Calculated properties

| crystal | symmetry | system | method | remark | result | experiment |
|---|---|---|---|---|---|---|
| Sn2Ge5Se7 | No. 166 | - | r²SCAN | - | formation energy per atom -0.2 eV atom⁻¹ | - |
| SbTeSe3 | No. 11 | at 3 GPa | r²SCAN | doubtful: the cell's symmetry or starting geometry may have kept it from a lower structure | atomic volume 28 Å³ per atom | - |
| Ta5Ag3 | C2/m | - | PET-OMat-S (machine-learned potential) | - | formation energy per atom 0.4 eV atom⁻¹ | - |
| NdRh3B | Pm-3m | - | WC | - | total magnetic moment per atom 0.5 Bohr magnetons per atom | saturation moment per atom = 0.46 μB (polycrystal, magnetization at 2 K in 120 kOe) |
| Np2Pt2Tl | No. 127 | - | r²SCAN | not the ground state | mean density of states in a window of roughly ±0.2 eV centred on EF 1.969 states/eV per atom; spin polarisation near the Fermi level 76.26 %; maximum spin magnetic moment on a single atom 3.699 Bohr magnetons | - |
| MnPd4CuGa2 | No. 123 | at 1.5 GPa | v2-sregTM | - | total magnetic moment per atom 0.0 Bohr magnetons per atom | - |
| InGaAl5P7 | R3m | +2% biaxial strain in the (0001) plane | r²SCAN | - | hole conductivity effective mass (directional harmonic mean) 0.415 m_0; strain energy 9.779 meV/atom; average in-plane stress (σxx + σyy)/2 (tensile > 0) 3.588 GPa | - |
| C2H8IN | C2/m | - | GLLB-SC | - | hole conductivity effective mass (directional harmonic mean) 1.818 m_0 | - |